Simulation summary

At the r²SCANh level, ScAl3C3 (P6_3/mmc) shows a theoretical band gap of 0.8 eV.
According to r2SCAN, Li2Cu8Mg2As4S13 (I222) has a shear modulus of 21 GPa and a Young's modulus of 56 GPa.
At the r2SCAN level, BeB2O4 (P1) shows a formation energy of -2.7 eV per atom.
Experiment gives SiO2 (P3221) a volume of 12.54 Å³/atom (diffraction). According to r2SCAN, SiO2 (Ibam) has a volume of 13 Å³ per atom.